First-principles data

WC gives rhombohedral CoAg2Al2 [R-3m] (spins ferromagnetic) (remark: doubtful: it includes the strain energy of another functional's geometry) a ΔEf of -0.13 eV atom⁻¹.
GGA-PBEsol predicts that a two-dimensional structure of MnBi2S4 has a net magnetic moment μ of 0.71 Bohr magnetons per atom.
GGA-PBEsol predicts that monoclinic Pt7Ni [P2/m] (-2% biaxial strain in the (001) plane) has a maximum first-shell bond length around nickel of 2.724 Å and a strain along the (001) plane normal of 2.100 %.
Experimentally, HfO2 (monoclinic, P21/c) has a smallest direct gap of 5.61 eV (powder, 300 K, diffuse reflectance). PBE0@PBE gives cubic HfO2 [Fm-3m] a computed minimum vertical band gap of 6.323 eV.
GGA-PBEsol predicts that a two-dimensional structure of HfSTe (+1.2% biaxial strain in its plane) has a lowest zone-centre optic mode frequency (negative when imaginary) of 90.60 cm-1.
LAK gives monoclinic ordered TiSi0.625Ge0.375 [Pm] (+3% uniaxial strain along [010], other dimensions held) a computed energy band gap of 0.00 eV.
GGA-PBE predicts that rhombohedral ordered Pb3P0.5As1.5 [R-3m] (+1.5% biaxial strain in the (0001) plane, other dimensions held) (remark: doubtful: the k-mesh, or the interpolation on it, may be too coarse) has an electronic DOS g(EF) of 0.174 states/eV per atom.
When Pd (Fm-3m) is measured, the bulk modulus is 180.8 GPa (300 K). GGA-PBE predicts that Pd [Fm-3m] has a bulk modulus of 172 GPa.
r²SCAN gives trigonal ordered Sc0.5In0.5N [P3m1] (-3% biaxial strain in the (0001) plane, other dimensions held) a strain energy of 31.89 meV per atom and a mean in-plane stress (negative in compression) of -12.13 GPa.
GGA-PBEsol gives cubic Co2NiSn [Fm-3m] a cell volume per atom of 12.5 Å³/atom.
LDA predicts that monoclinic Au2AgInSn4 [P2/m] has a DOS within ~0.2 eV of EF of 0.445 states/eV per atom.
r²SCAN predicts that tetragonal Ca2PbHf3O9 [P4/mmm] (remark: doubtful: it includes the strain energy of another functional's geometry) has a ΔEf of -3.34 eV atom⁻¹.
PET-OMAD-S+D3(BJ) (machine-learned potential) predicts that monoclinic ordered InSe0.875S0.125 [Pm] has a cell volume per atom of 27.0 Å³/atom.
revTPSS gives CsNaH2 [R-3m] a computed energy band gap of 2.54 eV.
GGA-PBE predicts that rhombohedral YZrCo6 [R3m] has a net magnetic moment μ of 0.80 Bohr magnetons per atom.
r²SCAN gives WReSe2Te2 [P-6m2] a DOS within ~0.2 eV of EF of 0.465 states/eV per atom.
As measured, NiSi2 (Fm-3m) has a volume of 13.17 Å³/atom (diffraction). rVV10 predicts that cubic NiSi2 [Fm-3m] has a cell volume per atom of 13.7 Å³/atom.
r²SCAN gives fluorite IrO2 [Fm-3m] an average nearest-neighbor distance of 2.134 Å, a lattice constant a of 4.927 Å and a shortest Ir–X distance (X any atom) of 2.134 Å.
When MoSSe (P3m1) is measured, the highest zone-centre phonon is 442 cm⁻¹ (film, 1 layer, 10 K, Raman). GFN1-xTB (tight binding) predicts that hexagonal MoSSe [P-6m2] (at 1 GPa) (remark: doubtful: it relaxed to a cell whose proportions differ from the given one's by over 8%; without LO-TO splitting) has a highest optical phonon frequency at Γ of 393 cm-1.
rev-vdW-DF2 gives rhombohedral GeVCSn [R3m] a cell volume per atom of 17.9 Å³/atom.
optB88-vdW predicts that monoclinic ordered PbS0.375Se0.625 [Pm] (+1.6% biaxial strain in the (001) plane) has an effective mass of electrons of 0.14 mₑ.
r²SCAN predicts that hexagonal W2TiN3 [P-6m2] has a DOS within ~0.2 eV of EF of 0.358 states/eV per atom.
In the lab, SnF2 (P212121) shows a volume of 18.11 Å³/atom (diffraction). LDA predicts that SnF2 [P42/mnm] has a cell volume per atom of 17.8 Å³/atom.
GGA-PBE gives trigonal ordered W0.5Mo0.5N [P-3m1] (remark: without LO-TO splitting) a highest optical phonon frequency at Γ of 595 cm-1.
PET-OMat-S (machine-learned potential) predicts that TaNbP2 [P3m1] (remark: without LO-TO splitting) has a highest optical phonon frequency at Γ of 436 cm-1.
PET-MAD-S 1.6 (machine-learned potential) predicts that orthorhombic TiNbSi4 [F222] has a Voigt–Reuss–Hill shear modulus of 125.9 GPa and a modulus of elasticity (Hill average) of 294.1 GPa.
GGA-PBE gives B2 MgAu [Pm-3m] a bulk modulus of 82 GPa.
r²SCAN gives hexagonal KPb2PCl2 [P-6m2] a lowest zone-centre optic mode frequency (negative when imaginary) of 41.09 cm-1.
WC gives cubic Bi2TiAlO6 [Fm-3m] (remark: doubtful) a DOS within ~0.2 eV of EF of 0.326 states/eV per atom.
GGA-PBE gives trigonal ordered Si0.5Ge0.5 [P3m1] a lattice constant a of 3.962 Å, a lattice parameter c of 12.98 Å, a theoretical density of 3.790 g cm⁻³, an average nearest-neighbor distance of 2.409 Å, a shortest Si nearest-neighbour distance of 2.358 Å and a maximum first-shell bond length around silicon of 2.446 Å.
GGA-PBE gives orthorhombic NiGe (+1.5% biaxial strain in the (001) plane) a maximum first-shell bond length around nickel of 2.827 Å and a strain along the (001) plane normal of -1.668 %.
CHGNet 0.3.0 (machine-learned potential) gives Ga4Al2N3P3 [P3m1] (+2% biaxial strain in the (0001) plane) a strain energy of 4.655 meV per atom and a mean in-plane stress (negative in compression) of 2.473 GPa.